formula  space group  theory  computed band gap [eV]  observed
Sr3Ru2O9  P-1  HSE  1.77  -
monoclinic ordered KAlTe1.5S0.5  C2  r²SCAN+rVV10  3.06  -
trigonal Bi2Pb5Te8  P-3m1  r²SCANh  1.18  -
monoclinic HgAg2SiSe2S2  C2  r²SCAN+rVV10  0.95  -
rhombohedral ordered ZnSe0.25S0.75  R3m  an optimally tuned hybrid with spin-orbit coupling  3.28  -
tetragonal In5AgTe8  P-42m  HSE  1.11  band gap 1.11 eV (optical)
tetragonal ZnCl2  I-42d  G0W0 with spin-orbit coupling  6.86  -
tetragonal Zr2GeAs3  P-4m2  r²SCAN  0.00  -
tetragonal In2SeS2  I41md  HSE  2.70  -
trigonal Ta4Sr5O15  P-3m1  HSE  4.48  band gap 4.75 eV (powder)
monoclinic CrNaP2S6  P21/c  HSE  2.86  -
Cs2HgAlBr6  Fm-3m  r²SCAN+rVV10  0.00  -
tetragonal LuLiO2  I41/amd  HSE  5.90  -
orthorhombic MgCu2SiSe4  Pmn21  HSE  2.10  -
HgCd4S5  R3m  HSE  1.51  -
monoclinic Fe2K4O5  P21/c  HSE  4.20  -
tetragonal AlHg2CuSe4  I-42m  HSE  0.87  -
tetragonal AlAg2BS4  I-4  an optimally tuned hybrid with spin-orbit coupling  3.70  -
tetragonal Hg2Sr3  P4/mbm  GGA-PBEsol  0.00  -
rhombohedral Ni3SeO6  R3  r²SCAN+U  1.88  -
hexagonal NaK2As  P63/mmc  DD-r²SCANH with spin-orbit coupling  1.15  -
monoclinic ordered AgIn0.5Ga0.5TeSe  C2  HSE  1.15  -
CsTlSiS3  C2/m  HSE  3.41  -
trigonal Nb2ZnBa3O9  P-3m1  TASK  3.82  -
orthorhombic Hg2MgSe3  Imm2  r²SCAN+rVV10  0.49  -
BiNbO4  P-1  DD-r²SCANH with spin-orbit coupling  4.14  band gap 3.36 eV (powder, diffuse reflectance)
orthorhombic Cu2Sc7Te2  Imm2  HSE  0.00  -
orthorhombic CuGdLiTe4  Pmm2  HSE  0.00  -
orthorhombic ZnMg2SeS2  Cmc21  HSE  3.86  -
monoclinic Sn3SrS4  Pm  HSE  1.18  -
hexagonal Sc4GeN3  P63/mmc  HSE  0.00  -
monoclinic CuTl3Br6  P21/c  HSE  0.42  -